cubic lithium fluoride (Fm-3m, no. 225), at 2.5 gigapascals; r²SCAN; lattice parameter a 3.942 Å; mass density 2.813 g/cm3; average nearest-neighbor distance ⟨dNN⟩ 1.971 Å; shortest F–neighbor distance in the first coordination shell 1.971 Å; maximum first-shell F–neighbour separation r_max 1.971 Å; relative change in volume ΔV/V0 -2.775 % [experiment: LiF (Fm-3m) at ambient pressure: a = 4.03 Å (300 K); LiF (NaCl structure, Fm-3m) at ambient pressure: density 2.638 g/cm³]
Sr3Fe2O5Br2 (I4/mmm), +1% biaxial strain in the (001) plane; PBE+D3(BJ) (remark: not the ground state); lattice parameter a 3.956 Å; length of lattice vector c 25.25 Å; mass density 5.163 g/cm3; average nearest-neighbor distance ⟨dNN⟩ 2.313 Å; shortest Sr–neighbor distance in the first coordination shell 2.536 Å; maximum first-shell Sr–neighbour separation r_max 2.869 Å [experiment: unstrained Sr3Fe2O5Br2 (I4/mmm): a = 3.955, c = 25.415 Å (diffraction)]
CSi2O6 (C2); GGA-PBEsol; lattice parameter a 7.562 Å; lattice parameter b 4.835 Å; length of lattice vector c 5.084 Å; mass density 2.933 g/cm3; average nearest-neighbor distance ⟨dNN⟩ 1.487 Å; angle between the a and c axes of the conventional cell 91.16 degrees
orthorhombic dimolybdenum carbide (Pbcn, no. 60), biaxially strained by +1% in the (001) plane; GGA-PBE; lattice parameter a 4.786 Å; lattice parameter b 6.122 Å; length of lattice vector c 5.176 Å; mass density 8.930 g/cm3; average nearest-neighbor distance ⟨dNN⟩ 2.094 Å; shortest Mo–neighbor distance in the first coordination shell 2.094 Å [experiment: Mo2C (Pbcn): a = 4.737, b = 6.032, c = 5.202 Å (powder XRD, on the paper's own axes); unstrained Mo2C (β, orthorhombic, Pbcn): density 9.18 g/cm³]
hexagonal Ti3Al3C5 (P63/mmc, no. 194), biaxially strained by -1% in the (0001) plane; r²SCAN; lattice parameter a 3.181 Å; length of lattice vector c 26.33 Å; mass density 4.097 g/cm3; average nearest-neighbor distance ⟨dNN⟩ 2.039 Å; shortest Al–neighbor distance in the first coordination shell 1.836 Å; maximum first-shell Al–neighbour separation r_max 2.042 Å
trigonal GaAlNP (P3m1, no. 156), biaxially strained by +2% in the (0001) plane; GGA-PBEsol; lattice parameter a 3.526 Å; length of lattice vector c 5.744 Å; mass density 3.804 g/cm3; average nearest-neighbor distance ⟨dNN⟩ 2.071 Å; shortest P–neighbor distance in the first coordination shell 2.252 Å; maximum first-shell P–neighbour separation r_max 2.380 Å
tetragonal PtCd2Zn (P4/mmm, no. 123), uniaxially strained by +2% along [001]; GGA-PBEsol; lattice parameter a 3.452 Å; length of lattice vector c 5.773 Å; mass density 11.72 g/cm3; average nearest-neighbor distance ⟨dNN⟩ 2.832 Å; shortest Pt–neighbor distance in the first coordination shell 2.828 Å; maximum first-shell Pt–neighbour separation r_max 2.887 Å
cubic Lu2AgTl (Fm-3m, no. 225), at 4.5 gigapascals; GGA-PBEsol; lattice parameter a 7.053 Å; mass density 12.54 g/cm3; average nearest-neighbor distance ⟨dNN⟩ 3.054 Å; shortest Tl–neighbor distance in the first coordination shell 3.054 Å; maximum first-shell Tl–neighbour separation r_max 3.054 Å; relative change in volume ΔV/V0 -4.978 %
tetragonal zirconium silicon telluride (P4/nmm, no. 129); PBE+D3(BJ); lattice parameter a 3.715 Å; length of lattice vector c 8.916 Å; mass density 6.664 g/cm3; average nearest-neighbor distance ⟨dNN⟩ 2.774 Å [experiment: a = 3.69, c = 9.496 Å (tetragonal, single crystal), density 6.309 g/cm³ (tetragonal, X-ray density from lattice parameters)]
rh-indium(III) oxide, biaxially strained by -1% in the (0001) plane; GGA-PBE; lattice parameter a 5.525 Å; length of lattice vector c 14.92 Å; mass density 7.014 g/cm3; average nearest-neighbor distance ⟨dNN⟩ 2.149 Å; shortest In–neighbor distance in the first coordination shell 2.149 Å; maximum first-shell In–neighbour separation r_max 2.281 Å [experiment: unstrained In2O3 (corundum type, R-3c): a = 5.49, c = 14.52 Å; unstrained In2O3 (rhombohedral, R-3c): density 7.31 g/cm³]
hexagonal Co2PI (P-6m2, no. 187), at 5 gigapascals; GGA-PBE; lattice parameter a 3.345 Å; length of lattice vector c 6.306 Å; mass density 7.492 g/cm3; average nearest-neighbor distance ⟨dNN⟩ 2.387 Å; shortest P–neighbor distance in the first coordination shell 2.262 Å; maximum first-shell P–neighbour separation r_max 2.262 Å
trigonal LN; GGA-PBEsol; lattice parameter a 5.133 Å; length of lattice vector c 13.81 Å; mass density 4.674 g/cm3; average nearest-neighbor distance ⟨dNN⟩ 1.917 Å; shortest distance between niobium and a neighbouring atom 1.884 Å [experiment: a = 5.15, c = 13.867 Å (298 K), density 4.64 g/cm³ (298 K)]
orthorhombic dicalcium silicide, uniaxially strained by -2% along [010]; GGA-PBEsol; lattice parameter a 7.524 Å; lattice parameter b 4.694 Å; length of lattice vector c 9.002 Å; mass density 2.261 g/cm3; average nearest-neighbor distance ⟨dNN⟩ 3.003 Å; shortest Ca–neighbor distance in the first coordination shell 2.944 Å [experiment: Ca2Si (Pnma): a = 7.691, b = 4.817, c = 9.048 Å (powder, diffraction, on the paper's own axes); unstrained Ca2Si (PbCl2 type, Pnma): density 2.17 g/cm³]
Fe2Ni2O (Cmmm), -0.75% uniaxial strain along [001]; GGA-PBEsol; lattice parameter a 6.168 Å; lattice parameter b 6.627 Å; length of lattice vector c 2.576 Å; mass density 7.730 g/cm3; average nearest-neighbor distance ⟨dNN⟩ 1.966 Å; shortest Ni–neighbor distance in the first coordination shell 1.913 Å
orthorhombic Ca2InVO5 (Ima2, no. 46); PBE+U; lattice parameter a 15.42 Å; lattice parameter b 5.724 Å; length of lattice vector c 5.546 Å
monoclinic SnSSe (C2/m, no. 12), uniaxially strained by +1% along [010]; PBE+D3(BJ); lattice parameter a 13.42 Å; lattice parameter b 3.789 Å; length of lattice vector c 6.467 Å; mass density 5.260 g/cm3; average nearest-neighbor distance ⟨dNN⟩ 2.631 Å; shortest Se–neighbor distance in the first coordination shell 2.700 Å
trigonal Co2NiSi6 (P-3m1, no. 164); GGA-PBEsol; lattice parameter a 3.773 Å; length of lattice vector c 9.192 Å; mass density 5.056 g/cm3; average nearest-neighbor distance ⟨dNN⟩ 2.283 Å
tetragonal WO2Cl (P4/mmm, no. 123), biaxially strained by -0.8% in the (001) plane; DFT-LDA (remark: doubtful); lattice parameter a 3.716 Å
cubic AgTe3 (Im-3m, no. 229), uniaxially strained by +0.75% along [111]; GGA-PBE; lattice parameter a 6.150 Å; mass density 7.007 g/cm3; average nearest-neighbor distance ⟨dNN⟩ 3.075 Å; shortest Ag–neighbor distance in the first coordination shell 3.075 Å; maximum first-shell Ag–neighbour separation r_max 3.075 Å; mean transverse normal strain -0.281 %
tetragonal Ti2CoCu (P4mm, no. 99); GGA-PBEsol; lattice parameter a 3.024 Å; length of lattice vector c 5.811 Å; mass density 6.817 g/cm3; average nearest-neighbor distance ⟨dNN⟩ 2.517 Å
AuPd2FeGe2 (Pnma); GGA-PBE; lattice parameter a 7.223 Å; lattice parameter b 3.004 Å; length of lattice vector c 17.03 Å
orthorhombic SrCaPI (Pmm2, no. 25), at 1.5 gigapascals; GGA-PBEsol; lattice parameter a 4.574 Å; lattice parameter b 4.651 Å; length of lattice vector c 7.328 Å; mass density 3.042 g/cm3; average nearest-neighbor distance ⟨dNN⟩ 2.809 Å; shortest I–neighbor distance in the first coordination shell 3.132 Å
monoclinic ordered NiGe0.5Si0.5 (P21/m, no. 11), biaxially strained by -1.6% in the (100) plane; GGA-PBEsol; lattice parameter a 5.284 Å; lattice parameter b 3.358 Å; length of lattice vector c 5.550 Å; mass density 7.355 g/cm3; average nearest-neighbor distance ⟨dNN⟩ 2.287 Å; shortest Ge–neighbor distance in the first coordination shell 2.321 Å
triclinic ordered BeI1.25Br0.75 (P1, no. 1); r2SCAN+D3(BJ); lattice parameter a 6.921 Å; lattice parameter b 6.945 Å; length of lattice vector c 8.334 Å; mass density 3.932 g/cm3; average nearest-neighbor distance ⟨dNN⟩ 2.287 Å; shortest Be–neighbor distance in the first coordination shell 2.192 Å
monoclinic TaNbO5 (Pm, no. 6); r²SCAN; lattice parameter a 3.841 Å; lattice parameter b 3.859 Å; length of lattice vector c 6.799 Å; mass density 6.066 g/cm3; average nearest-neighbor distance ⟨dNN⟩ 1.926 Å; angle between the a and c axes of the conventional cell 106.0 degrees
monoclinic GaAlO3 (Cm, no. 8), biaxially strained by +1.5% in the (001) plane; GGA-PBEsol; lattice parameter a 12.25 Å; lattice parameter b 3.027 Å; length of lattice vector c 5.679 Å; mass density 4.704 g/cm3; average nearest-neighbor distance ⟨dNN⟩ 1.834 Å; shortest O–neighbor distance in the first coordination shell 1.777 Å
orthorhombic TaW (Cmmm, no. 65); GGA-PBE; lattice parameter a 3.239 Å; lattice parameter b 4.615 Å; length of lattice vector c 4.555 Å; mass density 17.79 g/cm3; average nearest-neighbor distance ⟨dNN⟩ 2.795 Å; shortest Ta–neighbor distance in the first coordination shell 2.795 Å
orthorhombic Sr4Cr2InO9 (Fmm2, no. 42); PBE+U; lattice parameter a 5.417 Å; lattice parameter b 29.98 Å; length of lattice vector c 5.476 Å
rhombohedral Li2Sn2C3 (R3m, no. 160), at 2 gigapascals; GGA-PBEsol; lattice parameter a 3.468 Å; length of lattice vector c 27.38 Å; mass density 5.018 g/cm3; average nearest-neighbor distance ⟨dNN⟩ 2.146 Å; shortest Sn–neighbor distance in the first coordination shell 2.109 Å; maximum first-shell Sn–neighbour separation r_max 2.202 Å
tellurium-I, biaxially strained by -1.5% in the (11-20) plane; PBE+D3(BJ); lattice parameter a 4.271 Å; length of lattice vector c 5.871 Å; mass density 6.760 g/cm3; average nearest-neighbor distance ⟨dNN⟩ 2.927 Å; shortest Te–neighbor distance in the first coordination shell 2.927 Å; maximum first-shell Te–neighbour separation r_max 2.929 Å [experiment: unstrained Te (hexagonal (trigonal symmetry), P3121): density 6.24 g/cm³ (298 K); unstrained Te (hexagonal, P3121): a = 4.457, c = 5.927 Å]
trigonal ordered WSe0.5Te1.5 (P3m1, no. 156), biaxially strained by -1.6% in the (0001) plane; PBE+D3(BJ); lattice parameter a 3.387 Å; length of lattice vector c 13.59 Å; mass density 10.20 g/cm3; average nearest-neighbor distance ⟨dNN⟩ 2.656 Å; shortest W–neighbor distance in the first coordination shell 2.548 Å; maximum first-shell W–neighbour separation r_max 2.717 Å
gray As (R-3m), -1.2% uniaxial strain along [1-100]; PBE+D3(BJ); lattice parameter a 3.759 Å; length of lattice vector c 10.12 Å; mass density 5.979 g/cm3; average nearest-neighbor distance ⟨dNN⟩ 2.523 Å; shortest As–neighbor distance in the first coordination shell 2.523 Å; maximum first-shell As–neighbour separation r_max 2.538 Å [experiment: unstrained As (A7, R-3m): density 5.72 g/cm³ (298 K); unstrained As (α (metallic, rhombohedral), R-3m): a = 3.76, c = 10.548 Å (299 K)]